Calculated properties

| formula | symmetry | experiment | theory | bulk modulus [GPa] |
|---|---|---|---|---|
| monoclinic GaAl2In3N6 | Cm | - | PET-MAD-S 1.6+D3(BJ) (machine-learned potential) | 172 |
| cubic Zn4Li4AsP3 | P-43m | - | DFT-LDA | 76 |
| triclinic ZnMg3Si4N8 | P1 | - | PET-MAD-S 1.6 (machine-learned potential) | 177 |
| monoclinic SnSi2Ge3C6 | Cm | - | PET-OMAD-S (machine-learned potential) | 178 |
| RuNi2Si6 | I4/mmm | - | PET-OMat-S (machine-learned potential) | 155 |
| MgCd2ZnS2O2 | Amm2 | - | GGA-PBE | 69 |
| rhombohedral NbTa4C5 | R-3m | - | PET-OMAD-S (machine-learned potential) | 300 |
| Mg2SnGeN4 | Pc | - | GGA-PBEsol | 139 |
| rhombohedral Cr2Te3 | R-3 | - | PET-OMat-S (machine-learned potential) | 34 |
| tetragonal Y2PS | P4/mmm | - | GGA-PBE | 91 |
| ScIn3O6 | Pc | - | MACE-MPA-0 (machine-learned potential) | 161 |
| KNaSb2O6 | R3 | - | RPBE | 33 |
| La3LuN4 | Pm-3m | - | DFT-LDA | 151 |
| hexagonal Al4AsPS3 | P-6m2 | - | PET-OMAD-S (machine-learned potential) | 81 |
| rhombohedral Zr2GeSi3N8 | R3m | - | GGA-PBEsol | 211 |
| beta-Sn3N4 | - | Sn3N4 (Fd-3m): bulk modulus = 158 GPa (powder, high-pressure X-ray diffraction in argon) | GGA-PBE | 105 |
| MgCd2Cl6 | P-31m | - | vdW-DF-C09 | 26 |
| cubic GaB3P4 | P-43m | - | GGA-PBE | 131 |
| trigonal ZnMgSe2 | P3m1 | - | PET-OMat-S+D3(BJ) (machine-learned potential) | 55 |
| monoclinic Al2GaIn3P2As4 | Pm | - | PET-MAD-S 1.6 (machine-learned potential) | 64 |
| cubic In4Se3S | Pm-3m | - | DFT-LDA | 66 |
| rhombohedral BiLiO3 | R-3 | - | r2SCAN+rVV10 | 75 |
| monoclinic PdCoSi2 | P21 | - | MACE-MPA-0 (machine-learned potential) | 197 |
| orthorhombic Pt3PdS4 | Fmmm | - | PET-OMat-S (machine-learned potential) | 106 |